DFT results

optB88-vdW predicts that Li1 Na1 Nb2 O6 (R3, #146) (-2.4% uniaxial strain along [0001], other dimensions held) has a computed VBM–CBM gap of 3.3 eV.
PBEsol0 gives Mg1 O6 Sc2 Sn1 (P-6m2, #187) a computed VBM–CBM gap of 3.2 eV.
GLLB-SC predicts that tetragonal PbTiO3 (P4mm, #99) has a computed VBM–CBM gap of 3.4 eV.
rev-vdW-DF2 gives Re1 Se4 Sn1 (P3m1, #156) (at 1 GPa) a computed VBM–CBM gap of 0.0 eV.
r2SCAN predicts that MgSnO2 (P21/m) (+3.6% shear strain between [001] and [010]) has a computed VBM–CBM gap of 2.0 eV.
PBEsol gives Ag2 Cu1 Sn1 (P21/m, #11) (-0.5% uniaxial strain along [001]) a computed VBM–CBM gap of 0.0 eV.
HSE06@PBE gives Al1 As2 Ga2 Sb1 (I-4m2, #119) a computed VBM–CBM gap of 0.8 eV.
PBE predicts that Li2 Nb1 Os1 S6 (R-3, #148) (at 6 GPa) has a computed VBM–CBM gap of 0.0 eV.
LDA gives Ag9 Cu1 In2 Sn4 (Cm, #8) (+2% uniaxial strain along [100]) a computed VBM–CBM gap of 0.0 eV.
PBE predicts that PbSnS3 (R3m) has a computed VBM–CBM gap of 0.0 eV. In the lab, PbSnS3 (orthorhombic, Pnma) shows a band gap of 1.05 eV.
r2SCAN predicts that Mo1 S2 Se2 W1 (P-3m1, #164) (+1% uniaxial strain along [1-100], other dimensions held) has a computed VBM–CBM gap of 0.5 eV. As measured, Mo1 S2 Se2 W1 (alloy, P63/mmc) has an optical gap of 1.74 eV (nanostructure, UV-Vis absorbance).
LDA predicts that α-MnTe (-3% biaxial strain in the (0001) plane) has a computed VBM–CBM gap of 0.0 eV. Experimentally, unstrained MnTe (P63/mmc) has a band gap of 1.27 eV.